Calculated properties

DFT-r2SCAN run on ordered In0.5Al1.5NP (P3m1) finished: length of lattice vector a = 3.514 Å, c = 12.03 Å, crystallographic density D_x = 3.686 g/cm³, mean NN distance = 2.104 Å
revTPSS run on Ga2Sc3Na3N6 (P-6) finished: calculated bandgap = 0.00 eV
PET-OMat-S (machine-learned potential) run on Mn8Cr (I4/mmm) finished: formation energy per atom = 0.04 eV per atom
DFT-r2SCAN run on BiAu2Pt2Ba2AsP2 (P4mm) finished: crystallographic density D_x = 10.44 g/cm³, mean NN distance = 2.755 Å, length of lattice vector a = 4.568 Å, c = 10.71 Å, ⟨d_NN⟩ (P site, 4-fold coordination) = 2.463 Å
MACE-MPA-0 (machine-learned potential) run on LiO (Fm-3m) finished: formation energy per atom = -1.16 eV per atom; vs experiment: Li2O2 (P63/mmc): formation enthalpy -151.2 kcal/mol (298 K)
PBEsol+D3 run on CF4 (Fdd2) finished: volume per atom = 12.4 A^3/atom; vs experiment: CF4 (C2/c): volume 13.28 Å³/atom (diffraction)
DFT-r2SCAN run on In (I4/mmm), +3% uniaxial strain along [001] finished: length of lattice vector a = 3.211 Å, c = 5.162 Å, crystallographic density D_x = 7.162 g/cm³, mean NN distance = 3.211 Å, shortest In–neighbor distance in the first coordination shell = 3.211 Å, distance from indium to the furthest atom in its first coordination sphere = 3.438 Å; vs experiment: unstrained In (distorted cubic close-packed, I4/mmm): density 7.29 g/cm³ (298 K); unstrained In (tetragonal, I4/mmm): a = 3.252, c = 4.946 Å (299 K)
DFT-PBEsol run on Cu3PdMg2 (R-3m) finished: volume per atom = 14.6 A^3/atom
DFT-r2SCAN run on ZrV4 (I4/m) finished: D(E) averaged from about 0.2 eV below to about 0.2 eV above E_F = 1.504 states/eV per atom
DFT-r2SCAN run on B1 NaCl, +2.25% (110) biaxial strain finished: calculated bandgap = 5.87 eV; vs experiment: unstrained NaCl (rock salt, Fm-3m): band gap 8.75 eV (mostly low-temperature values)
DFT-r2SCAN run on ordered Al0.5Ga0.5N (P3m1), +1.2% [11-20] uniaxial strain finished: electron band mass = 0.25 mₑ
DFT (LDA) run on Zr2CuAs2 (P63/mmc) finished: formation energy per atom = -0.89 eV per atom